DFT results

DFT (r2SCAN) gives K2SO3 (potassium sulfite) in P-3m1, no. 164 a computed maximum bandgap in the neighbourhood of the Fermi energy of 5.379 eV and a computed gap between the highest occupied and lowest unoccupied levels of 5.379 eV.
r²SCAN0 predicts that wurtzite-derived magnesium germanium nitride has a computed maximum bandgap in the neighbourhood of the Fermi energy of 5.192 eV and a computed gap between the highest occupied and lowest unoccupied levels of 5.192 eV. Experimentally, MgGeN2 (Pna21) has a band gap of 4.28 eV (film, optical transmittance).
DFT (PBEsol) gives RuAgF6 in P-31c, no. 163 a computed maximum bandgap in the neighbourhood of the Fermi energy of 1.541 eV and a computed gap between the highest occupied and lowest unoccupied levels of 0.682 eV.
hybrid DFT (HSE06) gives the neutral Mg self-interstitial in MgAuF5 in P-1, no. 2 (28 atoms/cell) (remark: doubtful) a computed maximum bandgap in the neighbourhood of the Fermi energy of 2.014 eV.
optB88-vdW predicts that a neutral O interstitial in GaTaO4 in Pnc2 (24-atom cell) has a computed maximum bandgap in the neighbourhood of the Fermi energy of 3.620 eV and a computed gap between the highest occupied and lowest unoccupied levels of 3.620 eV. Measurements on undoped GaTaO4 (P2/c) find a band gap of 4.61 eV (powder, diffuse reflectance).
DFT (r2SCAN) gives a neutral Y-on-Ca antisite in CaYSe2F in P4/nmm (30-atom cell) a computed maximum bandgap in the neighbourhood of the Fermi energy of 0.352 eV and a computed gap between the highest occupied and lowest unoccupied levels of 0.000 eV.
r²SCAN+rVV10 gives alpha-manganese(III) oxide in Ia-3, no. 206 a computed maximum bandgap in the neighbourhood of the Fermi energy of 0.473 eV and a computed gap between the highest occupied and lowest unoccupied levels of 0.000 eV. In experiments on Mn2O3 (Ia-3), the band gap is 1.4 eV (film, optical absorptance).
DFT (r2SCAN) predicts that Y2Se2Te in Immm, no. 71 has a computed maximum bandgap in the neighbourhood of the Fermi energy of 1.852 eV and a computed gap between the highest occupied and lowest unoccupied levels of 1.852 eV.
DFT (r2SCAN) gives Ge substituting for Ga in rock-salt gallium nitride (1 in every 27 substituted) a computed maximum bandgap in the neighbourhood of the Fermi energy of 1.002 eV and a computed gap between the highest occupied and lowest unoccupied levels of 0.000 eV. Experiment gives undoped GaN (P63mc) a band gap of 3.4 eV (bulk).
hybrid DFT (HSE06) gives S substituting for N in Lu2C3N6 in R32 (1 in 24) a computed maximum bandgap in the neighbourhood of the Fermi energy of 2.213 eV, a computed gap between the highest occupied and lowest unoccupied levels of 2.213 eV, a M_tot per cell of 1 Bohr magnetons and a largest on-site spin moment of 0.167 Bohr magnetons.
hybrid DFT (HSE06) predicts that Cu substituting for Cd in MgCdZn2O4 in I-4, no. 82 (1 in every 5 substituted) has a computed maximum bandgap in the neighbourhood of the Fermi energy of 2.459 eV, a computed gap between the highest occupied and lowest unoccupied levels of 2.459 eV, a M_tot per cell of 1 Bohr magnetons and a largest on-site spin moment of 0.776 Bohr magnetons.
hybrid DFT (HSE06) gives WSe2 (tungsten diselenide) in P-6m2, no. 187 a computed maximum bandgap in the neighbourhood of the Fermi energy of 1.569 eV and a computed gap between the highest occupied and lowest unoccupied levels of 1.569 eV. When WSe2 (P-6m2) is measured, the optical gap is 1.67 eV (film, 1 layer, photoluminescence).
evGW0@r²SCAN predicts that GeS2 (germanium disulfide) in I-42d, no. 122 has a computed maximum bandgap in the neighbourhood of the Fermi energy of 4.299 eV and a computed gap between the highest occupied and lowest unoccupied levels of 4.299 eV. When GeS2 (amorphous) is measured, the optical gap is 3.2 eV (298 K, approximate).
HISS predicts that Cd substituting for In in hexagonal gadolinium indate (1 in every 6 substituted) has a computed maximum bandgap in the neighbourhood of the Fermi energy of 3.017 eV, a computed gap between the highest occupied and lowest unoccupied levels of 0.944 eV, a M_tot per cell of 41 Bohr magnetons and a largest on-site spin moment of 6.937 Bohr magnetons.
DD-r²SCANH gives Ni substituting for Si in Si2CN4 in Aea2, no. 41 (dopant: Ni, 25%) a computed maximum bandgap in the neighbourhood of the Fermi energy of 2.719 eV, a computed gap between the highest occupied and lowest unoccupied levels of 1.576 eV and a largest on-site spin moment of 2.010 Bohr magnetons.
hybrid DFT (HSE06) gives Ga4AlP4Sb in Cm, no. 8 a computed maximum bandgap in the neighbourhood of the Fermi energy of 1.426 eV and a computed gap between the highest occupied and lowest unoccupied levels of 1.426 eV.